Calculated properties

formula & space group & theory & remark & result & lab value \\
\hline
Pb$_{3}$O$_{4}$ & P4$_{2}$/mbc, No. 135 & SCAN & - & average volume per atom 18.6 Å3/atom & volume = 18.20 Å³/atom (293 K, diffraction) \\
cubic spinel CdCr$_{2}$O$_{4}$ & - & vdW-DF2 & without LO-TO splitting & top zone-centre optical mode 628 cm⁻¹ & highest zone-centre phonon = 647 cm⁻¹ (cubic spinel, single crystal, 290 K, Raman scattering) \\
MgCu2-type CePt$_{2}$ & - & r2SCANh & - & local spin moment on Ce 1.01 μB & - \\
tausonite (SrTiO$_{3}$) & - & r2SCAN+D4 & - & formation energy -3.51 eV per atom & formation enthalpy = -1670.7 kJ/mol (cubic, 298 K) \\
ThOSe & P4/nmm, No. 129 & GGA-PBE & - & a-axis lattice constant 4.038 angstrom; lattice constant c 7.104 angstrom & a = 4.038, c = 7.019 Å (PbFCl type, X-ray diffraction) \\
hexagonal Ni$_{2}$P & - & OFR2 & - & local spin moment on Ni 0.00 μB & - \\
LiFePO$_{4}$ & Pnma, No. 62 & HSEsol & of the electrons alone, at long wavelengths & RI 1.72; Δn 0.00952 & refractive index = 1.702 (triphylite, at 589 nm, greatest principal value), size of the birefringence = 0.008 (triphylite) \\
rock-salt EuSe & - & HSE06+D3 & without LO-TO splitting & top zone-centre optical mode 135 cm⁻¹ & zone-centre TO phonon = 134 cm⁻¹ (cubic, 2 K, IR measurement) \\
Li$_{2}$WO$_{4}$ & R$\bar{3}$, No. 148 & SCAN & - & formation energy -2.43 eV per atom & formation enthalpy = -1604 kJ/mol (trigonal) \\
B2 CsAu & - & LAK & - & average volume per atom 42.1 Å3/atom & volume = 38.60 Å³/atom (293 K, diffraction) \\
Ho-211 (BaHo$_{2}$CuO$_{5}$) & - & r2SCAN+D4 & - & formation energy -3.08 eV per atom & - \\
InI & Cmcm, No. 63 & revPBE & it relaxed far from the starting structure & a-axis lattice constant 5.086 angstrom; cell parameter along the b axis 19.434 angstrom; lattice constant c 5.098 angstrom & a = 4.75, b = 12.76, c = 4.91 Å (diffraction, on the paper's own axes) \\